Q: What does GGA-PBEsol give for gray antimony (Sb) (+1.5% equibiaxial strain in (11-20))?
A: The volume per atom is 30.2 Å3/atom.
As measured, unstrained Sb (R-3m) has a volume of 29.99 Å³/atom (78 K, diffraction).

Task: estimate the GGA-PBE result for Mg3Zn2O5 (I4/mmm) (at 20 gigapascals).
Answer: volume per atom 8.9 Å3/atom

Q: What does DFT-LDA give for PbHg4S5 (Imm2) (+2% equibiaxial strain in (100))?
A: The volume per atom is 26.1 Å3/atom.

Task: estimate the DFT-LDA result for SmTe (P63/mmc) (starting model isostructural with NiAs).
Answer: volume per atom 31.7 Å3/atom

Task: estimate the GGA-PBEsol result for PbCd5S3Se3 (Cm).
Answer: volume per atom 27.7 Å3/atom

Q: What does SevenNet-0 (machine-learned potential) give for ScTaO4 (Cmc21) (under uniaxial strain of +3% in the [010] direction)?
A: The volume per atom is 13.2 Å3/atom.

Task: estimate the GGA-PBE result for ReMoO5 (Cc) (-2% equibiaxial strain in (100)).
Answer: volume per atom 11.5 Å3/atom

Q: What does PET-OMat-S (machine-learned potential) give for Hf4AlGeC2 (P-6m2)?
A: The volume per atom is 16.4 Å3/atom.

Q: What does CHGNet 0.3.0 (machine-learned potential) give for B1 AlN (-4.5% equibiaxial strain in (110))?
A: The volume per atom is 7.9 Å3/atom.
Experiment gives unstrained AlN (P63mc) a volume of 10.43 Å³/atom (diffraction).

Q: What does rSCAN give for PbBi (P4/mmm)?
A: The volume per atom is 31.8 Å3/atom.

Q: What does GGA-PBEsol give for Li8PbO6 (R-3) (under uniaxial strain of -1.6% in the [0001] direction)?
A: The volume per atom is 9.1 Å3/atom.
In experiments on unstrained Li8PbO6 (R-3), the volume is 9.24 Å³/atom (diffraction).

Task: estimate the PET-OMAD-S (machine-learned potential) result for orthorhombic CaCl2 (Pnnm).
Answer: volume per atom 27.7 Å3/atom
Measurements on CaCl2 (Pnnm) find a volume of 28.09 Å³/atom (diffraction).

Task: estimate the GGA-PBE result for NbSiC2 (P63mc).
Answer: volume per atom 12.4 Å3/atom

Q: What does PET-OMat-S (machine-learned potential) give for Ni3Si (Pm-3m) (+2% biaxial strain in the (001) plane)?
A: The volume per atom is 10.9 Å3/atom.

Q: What does PET-MAD-S 1.6 (machine-learned potential) give for pre-perovskite PbTiO3 (+2.25% equibiaxial strain in (001))?
A: The volume per atom is 15.2 Å3/atom.
Measurements on unstrained PbTiO3 (I4/m) find a volume of 14.65 Å³/atom (293 K, diffraction).

Q: What does r2SCAN+rVV10 give for Pt?
A: The volume per atom is 15.2 Å3/atom.
In experiments on Pt (Fm-3m), the volume is 15.09 Å³/atom (diffraction).

Q: What does DFT-LDA give for CuAu-I GaAlAs2?
A: The volume per atom is 22.3 Å3/atom.

Q: What does SevenNet-l3i5 (machine-learned potential) give for CrVO4 (Cmmm) (-3% uniaxial strain along [001])?
A: The volume per atom is 10.1 Å3/atom.
Experiment gives unstrained CrVO4 (Cmcm) a volume of 11.38 Å³/atom (diffraction).

Task: estimate the GGA-PBEsol result for AuAsP2S7 (C2).
Answer: volume per atom 23.5 Å3/atom

Task: estimate the DFT-LDA result for Ta3Ni3GeSi2 (P-62m) (at 12 gigapascals).
Answer: volume per atom 12.6 Å3/atom

Q: What does GGA-PBE give for HfSi (Cmmm) (input structure: Amm2 (No. 38))?
A: The volume per atom is 17.7 Å3/atom.
In experiments on HfSi (Pnma), the volume is 16.97 Å³/atom (diffraction).

Q: What does GGA-PBEsol give for SrCaCu2O4 (P4/mmm) (+0.5% equibiaxial strain in (001))?
A: The volume per atom is 12.3 Å3/atom.

Task: estimate the WC result for LiHNb2O6 (R3) (at 3 gigapascals).
Answer: volume per atom 9.5 Å3/atom

Task: estimate the GGA-PBE result for TaNbAsP (Cm) (-2.25% equibiaxial strain in (010)).
Answer: volume per atom 16.4 Å3/atom

Task: estimate the GGA-PBE result for LuTaO4 (P-4m2) (at 12 GPa).
Answer: volume per atom 10.7 Å3/atom
Experiment gives LuTaO4 (P2/c) at ambient pressure a volume of 11.92 Å³/atom (diffraction).

Q: What does GGA-PBEsol give for TaNbO5 (Pmm2)?
A: The volume per atom is 13.8 Å3/atom.

Q: What does PET-OMat-S (machine-learned potential) give for Ag3Cu3Al2 (Pm)?
A: The volume per atom is 14.8 Å3/atom.

Q: What does r2SCAN+D3(BJ) give for Hf2SnSe4Te2 (P3m1)?
A: The volume per atom is 27.2 Å3/atom.

Q: What does PET-OMat-S (machine-learned potential) give for Ni4Al3Pt (Im-3m)?
A: The volume per atom is 12.4 Å3/atom.

Q: What does MACE-MPA-0 (machine-learned potential) give for Ni3Cu3Sn2 (R-3m)?
A: The volume per atom is 13.6 Å3/atom.

Q: What does GGA-PBE give for tetragonal BaTiO3 (under uniaxial strain of -0.5% in the [001] direction)?
A: The volume per atom is 13.3 Å3/atom.
Experiment gives unstrained BaTiO3 (P4mm) a volume of 12.85 Å³/atom (diffraction).

Q: What does r2SCAN+SOC give for β-ThAs2?
A: The volume per atom is 24.2 Å3/atom.
As measured, ThAs2 (P4/nmm) has a volume of 23.86 Å³/atom (diffraction).